Simulation summary

* Hg2PCl [R3m]: DFT-LDA DOS near EF (about ±0.2 eV) 0.142 states/eV per atom
* SnF2 [Fm-3m]: PBE+SOC calculated band-gap energy 3.15 eV
* ScCuTi2O6 [I-42m]: r2SCAN meta-GGA V/N 10.5 Å³/atom
* ordered PbZnS1.75Se0.25 [Cm]: PET-OMat-S (machine-learned potential) (remark: without LO-TO splitting) highest Γ-point phonon frequency 323 cm^-1
* TaVO5 [P2_1/m], (010)-plane biaxial strain: +1.5%: r2SCAN meta-GGA maximum first-shell bond length around tantalum 2.281 Å, εzz (z normal to the (010) plane) -1.100 %
* Ti6GaPb [P-6m2]: DFT (PBE) (remark: doubtful) DOS near EF (about ±0.2 eV) 0.875 states/eV per atom
* HfSi2N4 [Cc]: DFT (PBE) calculated band-gap energy 1.88 eV
* LiBiO2 [R-3m]: DFT (PBEsol) reciprocal of the direction-averaged inverse hole effective mass 1.139 m_0
* AgTe [F-43m]: DFT (PBE) DOS near EF (about ±0.2 eV) 0.895 states/eV per atom, average band velocity magnitude at EF 5.453 10⁵ m/s
* ordered Sn0.2Si0.3Ge0.5 [R3m], uniaxial strain ε = -1.5% along [1-100]: SevenNet-l3i5 (machine-learned potential) V/N 24.6 Å³/atom
* PbSi2CGe2 [P3m1]: DFT-LDA DOS near EF (about ±0.2 eV) 0.280 states/eV per atom
* Hg2O [Pn-3m], with the lattice vectors of Ag2O: DFT (PBE) DOS near EF (about ±0.2 eV) 0.372 states/eV per atom
* Pb4SnSe5 [I4/mmm], (001)-plane biaxial strain: -1.5%: DFT (PBEsol) lattice parameter a 4.228 Å, c 30.44 Å, mass per unit volume 8.192 g/cc, mean NN distance 2.985 Å, shortest Pb nearest-neighbour distance 2.990 Å, maximum first-shell bond length around lead 3.092 Å
* zincblende HfC [F-43m], uniaxial strain ε = +3% along [001]: DFT (PBE) calculated band-gap energy 0.25 eV
* MgPb2S2Se [Imm2]: DFT (PBEsol) CBM effective mass 0.22 m_0
* ordered Mg0.5Zn0.5GeO3 [R3]: DFT (PBEsol) (remark: without LO-TO splitting) highest Γ-point phonon frequency 680 cm^-1
* AgAl [P-6m2], (0001)-plane biaxial strain: +0.8%: DFT (PBEsol) V/N 16.4 Å³/atom [observed: unstrained AgAl (R-3m): volume = 17.18 Å³/atom (diffraction)]
* Sr2CrN3 [P-1], at 12 GPa: r2SCAN meta-GGA V/N 14.2 Å³/atom [observed: Sr2CrN3 (P-1) at ambient pressure: volume = 15.60 Å³/atom (173 K, diffraction)]
* moganite (SiO2), uniaxial strain ε = -1% along [001]: r2SCAN meta-GGA energy difference ΔE with respect to the unstrained lattice 0.445 meV atom⁻¹, stress along the uniaxial loading direction (positive for tension) -0.644 GPa
* Cs2PtAuO6 [Fm-3m], pressure: 20 GPa: r2SCAN meta-GGA DOS near EF (about ±0.2 eV) 0.932 states/eV per atom
* Zn2SSe [P-4m2], +0.5% biaxial strain in the (001) plane: CHGNet 0.3.0+D3(BJ) (machine-learned potential) (remark: without LO-TO splitting) highest Γ-point phonon frequency 257 cm^-1
* Pb2ZrNbO6 [P4/mmm], at 8 GPa: DFT (PBEsol) calculated band-gap energy 0.00 eV
* SnZnSSe [P-6m2], pressure: 2 GPa: rev-vdW-DF2 V/N 26.5 Å³/atom
* Tb2Fe3Co9P7 [P-6]: DFT (PBE) lattice parameter a 9.014 Å, c 3.579 Å
* Cu2MnSnS4 [I-42m], on the lattice of Cu2MnSnSe4: RPBE (remark: doubtful) DOS near EF (about ±0.2 eV) 0.096 states/eV per atom, spin polarization near the Fermi level 22.16 %
* B4Ge [R-3m]: MACE-MPA-0 (machine-learned potential) V/N 9.6 Å³/atom
* ordered InTe0.25Se0.5S0.25 [P3m1]: PBE+D3(BJ) (remark: without LO-TO splitting) highest Γ-point phonon frequency 246 cm^-1
* α-GeTe, uniaxial strain ε = +2.4% along [0001]: PET-MAD-S 1.6 (machine-learned potential) V/N 28.3 Å³/atom [observed: unstrained GeTe (Fm-3m): volume = 27.27 Å³/atom (diffraction)]
* Ga2TeSe [P-6m2]: PBE+D3(BJ) bulk elastic modulus 29 GPa
* Ta2NbN3 [P3], -2.4% [11-20] uniaxial strain, lateral dimensions fixed: r2SCAN meta-GGA mean NN distance 2.065 Å, shortest Nb nearest-neighbour distance 2.025 Å, maximum first-shell bond length around niobium 2.172 Å
* MgPb [Pmma], biaxially strained by +3% in the (001) plane, cell otherwise fixed: revPBE average band velocity magnitude at EF 10.90 10⁵ m/s
* tetragonal BaTiO3 [P4mm]: DFT (PBEsol) lattice parameter a 3.959 Å, c 4.037 Å, mass per unit volume 6.119 g/cc, mean NN distance 2.089 Å, shortest Ba nearest-neighbour distance 2.776 Å, maximum first-shell bond length around barium 2.879 Å [observed: a = 3.992, c = 4.038 Å (tetragonal perovskite, 300 K, high-resolution XRD), density = 6000 kg/m³, or 6 g/cm³ (tetragonal)]